First-principles data

Formula & Symmetry & System & expt. & Functional & Remark & Result \\
\hline
2H-ScCuO₂ & - & under +4.5% shear between [112̄0] and [11̄00] & unstrained ScCuO2 (3-layer polytype, R-3m): optical gap = 3.88 eV (powder, UV-vis absorption spectra) & GLLB-SC & - & calculated smallest direct gap 4.659 eV \\
rhombohedral Bi₂Te₃ & - & uniaxial ε_[0001] = +2.4%, ε⊥ = 0 & unstrained Bi2Te3 (R-3m): smallest direct gap = 0.18 eV & LDA & - & calculated smallest direct gap 0.469 eV \\
Zn2OSe & P4/nmm & - & - & PBEsol & doubtful: the gap is so narrow that the bands may be crossed or inverted & calculated smallest direct gap 0.775 eV \\
CuAu-ordered In₀.₅Ga₀.₅P & - & under biaxial strain of +2.4% in the (001) plane, other dimensions fixed & unstrained In0.5Ga0.5P (alloy, F-43m): band gap = 1.9 eV (298 K, direct, random alloy (disordered Ga/In)) & PBE0@PBE & - & calculated smallest direct gap 2.119 eV \\
In2GaAlN4 & Amm2 & - & - & BLYP+D3(BJ) & - & calculated smallest direct gap 0.993 eV \\
trigonal MgGeIn₂O₅ & P3m1 & lattice parameters set to CdGeIn₂O₅ values & - & HSE06 & - & calculated smallest direct gap 2.244 eV \\
C22F14 & C2/m & at 8 GPa & C22F14 (P21/c): band gap = 2.5 eV (film, 10 nm) & DD-r2SCANH & - & calculated smallest direct gap 3.715 eV \\
trigonal ordered Mg₀.₅Zn₀.₅O & P3m1 & +1.5% axial strain in the [112̄0] direction & Mg0.5Zn0.5O (alloy, P63mc): band gap = 4.5 eV (film) & HSE06 & - & calculated smallest direct gap 3.478 eV \\
BaAl2ZrO6 & R-3 & - & - & HSE06 & - & calculated smallest direct gap 5.611 eV; median energy of the optical transitions 11.73 eV \\
orthorhombic CuHg₂InS₄ & Pmn2₁ & - & - & r2SCANh+SOC & - & calculated smallest direct gap 0.573 eV \\
rhombohedral HfSeCl₂ & R3m & - & - & HSE06 & - & calculated smallest direct gap 2.744 eV; hole mass (harmonic mean over directions) 0.683 m_e \\
C4H6N2Se3 & P21/c & - & - & HSE06+D3 & - & calculated smallest direct gap 3.266 eV; hole mass (harmonic mean over directions) 4.564 m_e \\